DFT results

- triclinic PSe₂S₃F [#1]: DFT-LDA (remark: doubtful: it relaxed to a cell whose proportions differ from the given one's by over 8%) calculated E_g (direct) 1.044 eV
- B3 MgTe, -1.2% [110] uniaxial strain: MACE-MPA-0 (machine-learned potential) volume per atom 34.0 Å³ per atom; vs observed: unstrained MgTe (P63mc): volume = 33.00 Å³/atom (diffraction)